DFT results

PBE run on tungsten molybdenum oxide W2MoO9 (space group P-3m1), +3.6% biaxial strain in the (0001) plane finished: calculated minimum direct energy gap = 0.462 eV
PBEsol run on manganese nickel oxide MnNi3O4 (space group P2/m), +2% biaxial strain in the (001) plane finished: maximum distance from O to its first-shell neighbors = 2.155 Å, εzz (z normal to the (001) plane) = -1.692 %
PBE run on indium sulfide InS, 2D form finished: electron affinity (EA) = 4.65 eV
rev-vdW-DF2 run on tetragonal WSi2 (space group I4/mmm) finished: electronic DOS in a window of about ±0.2 eV centered on the Fermi energy = 0.092 states/eV per atom
PBEsol run on BaCaF2I2 (space group R3m) finished: mean atomic volume = 28.9 Å^3/atom
PBEsol run on Ti3Ag intermetallic (space group Pm-3m), +2% biaxial strain in the (001) plane, other dimensions held (remark: doubtful: differences from other cells or methods may come from unequal k-meshes, smearings or other settings) finished: magnetic moment per atom = 0.00 μ_B/atom
PBE run on Lu3NiGa5 (space group P-62m), -1% uniaxial strain along [0001] finished: a-axis lattice constant = 6.805 Å, c lattice constant = 4.134 Å, theoretical density = 9.336 g cm⁻³, average nearest-neighbor distance = 2.679 Å, minimum distance from Lu to its nearest neighbors = 2.773 Å, maximum distance from Lu to its first-shell neighbors = 3.573 Å
WC run on AlBN2 (space group P3m1), -1% biaxial strain in the (0001) plane finished: E(ε) − E(0) = 3.092 meV/atom, average in-plane stress (σxx + σyy)/2 (tensile > 0) = -6.108 GPa
PBE run on cobalt nickel silicide CoNi3Si8 (space group P4/mmm), +1% biaxial strain in the (001) plane finished: calculated bandgap = 0.00 eV
PBE run on PbSbAsO6 (space group P312), +1% biaxial strain in the (0001) plane finished: mean atomic volume = 14.4 Å^3/atom
MACE-MPA-0 (machine-learned potential) run on Al2NiAg (space group R3m) finished: mean atomic volume = 15.0 Å^3/atom
PBE run on B2 ZrRu (space group Pm-3m), -2.4% biaxial strain in the (001) plane finished: mean atomic volume = 17.0 Å^3/atom; vs lab value: unstrained ZrRu (Pm-3m): volume = 17.16 Å³/atom (diffraction)
PBEsol run on Cd4SeTe3 (space group P3m1), -2% biaxial strain in the (0001) plane (remark: doubtful: the gap is so narrow that the bands may be inverted) finished: electron effective mass m* = 0.05 m₀
PBE run on Hf4Ti2SiGeO16 (space group P-4m2) finished: harmonic mean of the directional hole effective masses = 4.048 m₀
PBE run on scandium chromium germanide ScCrGe2 (space group Cmcm), on the lattice of YCrGe2 finished: magnetic moment per atom = 0.58 μ_B/atom
PBE run on cobalt nickel silicide CoNi3Si4 (space group R3), +1.5% biaxial strain in the (0001) plane finished: electronic DOS in a window of about ±0.2 eV centered on the Fermi energy = 0.325 states/eV per atom, E(ε) − E(0) = 4.580 meV/atom, average in-plane stress (σxx + σyy)/2 (tensile > 0) = 4.339 GPa